At the r²SCAN level, Sc₂HfRh₄Zn in R-3m shows an abs(CQ) for Hf of 88.3 MHz, a position of the highest-frequency peak in the hafnium NQR spectrum of 18.9 MHz and a principal EFG component Vzz at the Zn site of 0.03 ×10²¹ V/m².
According to r²SCAN, YNi₂Sn₂ in C2/m has a CIELAB lightness L* of 71, an a* coordinate in CIELAB color space of 0.00, a CIELAB yellow-blue coordinate b* of -3 and a chroma C* of 3.
According to r²SCAN, MgNi2Ge in Cmcm has a reflectance at a wavelength of 450 nm of 43 %, a reflectance at a wavelength of 550 nm of 55 %, a reflectance at a wavelength of 633 nm of 55 % and a reflectance at a wavelength of 650 nm of 55 %.
At the r²SCAN+U level, MgMn4O8 in R-3m shows a separation of the two highest valence bands in the VBM spin channel of 0.49 eV.
According to r²SCAN+U, MnFe₃V₂(PO₄)₆ in P1 has a Bader partial charge averaged over Mn sites of 1.97 e, a Bader partial charge averaged over Fe sites of 2.04 e, a Bader partial charge averaged over V sites of 2.07 e, a Bader partial charge averaged over P sites of 3.90 e and a Bader partial charge averaged over O sites of -1.49 e.
According to r²SCAN+rVV10, KTl₂AsBr₆ in R-3 has an electron effective mass in the ab plane of 1.3 mₑ and an electron m* (∥ c) of 0.83 mₑ.
At the r²SCAN level, Sc₇AsS₅ in Cmcm shows a bulk elastic modulus of 102 GPa.
According to r²SCAN+rVV10, C₄H₂O₃ in P2₁2₁2₁ has a me* of 6.30 mₑ.
At the r²SCAN level, URu3B2 in P6/mmm shows a U 6d projected DOS at the Fermi level (states/eV per U atom) of 0.27, a U 5f projected DOS at the Fermi level (states/eV per U atom) of 1.75, a Ru 4d projected DOS at the Fermi level (states/eV per Ru atom) of 0.28 and a B 2p projected DOS at the Fermi level (states/eV per B atom) of 0.10.
According to r²SCAN+U, Li₄Ni₂OF₇ in Cm has an n-type DOS effective mass of 33 mₑ, a conduction-band effective DOS at room temperature of 4.8e+21 cm^-3, a CB1–CB2 separation within the CBM spin channel of 2.97 eV, a hole eff. mass of 4.2 mₑ, a density of states effective mass of holes of 5.8 mₑ and an effective density of states in the valence band at room temperature of 3.5e+20 cm^-3.
At the r²SCAN+rVV10 level, Sr₃InN in Pm-3m shows a CIELAB lightness L* of 56, an a* coordinate in CIELAB color space of 5, a CIELAB yellow-blue coordinate b* of -1 and a chroma C* of 5.
At the r²SCAN level, CrVO4-type InVO₄ shows a bulk elastic modulus of 88 GPa. When it is measured, the bulk modulus is 69 GPa (powder, synchrotron X-ray diffraction in a diamond-anvil cell).
According to r²SCAN, MoNi₄Rh in F-43m has a Re(ε) at 633 nm of -20 and an imaginary part of the dielectric constant at a wavelength of 633 nm of 44.
According to r²SCAN+U, CaCoP2O7 in P-1 has an elastic stiffness constant C45 of 5.1 GPa, an elastic stiffness constant C46 of 10.0 GPa and an elastic stiffness constant C56 of -4.4 GPa.
According to r²SCAN, W₃Al₄Ge₂ in C2 has a number of 4p electrons per germanium atom in filled states of 2.8 and a normalized first moment of the occupied Ge 4p projected density of states about EF of -4.22 eV.
At the r²SCAN+rVV10 level, Ba₂BiTaS₆ in C2/m shows an electron effective mass at 13° from the normal to the bc plane of 0.12 mₑ, an electron effective mass me* along the b direction of 0.41 mₑ and an electron effective mass along a direction 13° from [001] of 0.58 mₑ.
At the r²SCAN level, ScTaRu2 in Fm-3m shows an electronic density of states N(EF) with SO coupling of 0.10 per eV per atom and a cohesive energy per atom with spin-orbit coupling (SOC) of 6.62 eV/atom.
At the r²SCAN with spin–orbit coupling level, Cu₂MoTe₄ in I-42m shows a valence-band spin splitting Δv of 22 meV, a linear spin-splitting coefficient for holes of 0.46 eV Å and a spin splitting ΔCB of 0.00 meV.
According to r²SCAN shifted to the HSE06 gap, Ca₂CuO₂Br in R-3m has a static refractive index n(0) of 1.90, an ε_inf of 3.62, a refractive index at 589 nm of 1.96, a long-wavelength birefringence of 0.068, a birefringence (λ = 589 nm) of 0.091 and a constringence of 21.
According to r²SCAN, Mg2Ag6Ga in P42/mnm has a reflectance at a wavelength of 450 nm of 68 %, a reflectance at a wavelength of 550 nm of 70 %, a reflectance at a wavelength of 633 nm of 75 % and a reflectance at a wavelength of 650 nm of 76 %.
According to HSE06, FeCl₄ in Cmmm has a theoretical Eg of 0.00 eV.
At the r²SCAN level, Sr₂Al₂Ge₃ in C2/m shows a maximum ρλ over the transport axes of 82.8 ×10⁻¹⁶ Ω m².
According to r²SCAN+U, Mn₃FeCr₈O₁₆ in Cm has a net magnetic moment μ of 0.18 μB per atom.
At the r²SCAN shifted to the HSE06 gap level, BaNp(PO₄)₂ in C2/c shows a static refractive index n(0) of 1.77, an ε_inf of 3.15, a refractive index at 589 nm of 1.80, a long-wavelength birefringence of 0.035, a birefringence (λ = 589 nm) of 0.039 and a constringence of 50.
At the r²SCAN+rVV10 shifted to the HSE06 gap level, KNaPu₂Br₈ in P2/m shows an absorption threshold for vertical transitions at α = 1 μm⁻¹ of 3.93 eV, a theoretical energy difference ΔE (absorption onset minus band gap) of 0.49 eV, an absorption threshold for vertical transitions at α = 10 μm⁻¹ of 5.92 eV, an optical absorption coefficient for vertical transitions at a wavelength of 589 nm of 0.00 per μm and an ideal solar cell efficiency for a 0.5 μm thick absorber with direct absorption only of 0.2 %.
According to r²SCAN, LaPtCuIn₅ in Imm2 has a density of states at the Fermi level of 0.33 per eV per atom.
According to r²SCAN+rVV10, KAc₂Cl₇ in R-3m has an electron effective mass in the ab plane of 1.4 mₑ and an electron m* (∥ c) of 3.1 mₑ.
According to HSE06, C11H9NO4 in P21 has a theoretical Eg of 4.06 eV.
According to r²SCAN, Ho₄NiGa₁₂ in Im-3m has a number of 5d electrons per holmium atom in filled states of 2.4, a normalized first moment of the occupied Ho 5d projected density of states about EF of -2.93 eV, a number of 3d electrons per nickel atom in filled states of 8.9, a normalized first moment of the occupied Ni 3d projected density of states about EF of -2.39 eV, a number of 4s electrons per gallium atom in filled states of 1.1 and a normalized first moment of the occupied Ga 4s projected density of states about EF of -6.49 eV.
At the HSE06 level, MnVCl₄ in Imma shows a theoretical Eg of 3.88 eV.
At the r²SCAN+rVV10 level, C₈H₇ClO₂S in P2₁/c shows an average volume per atom of 10.6 Å³ per atom.
At the r²SCAN level, Y₁₂Fe₆Zn in Im-3 shows a theoretical Eg of 0.00 eV.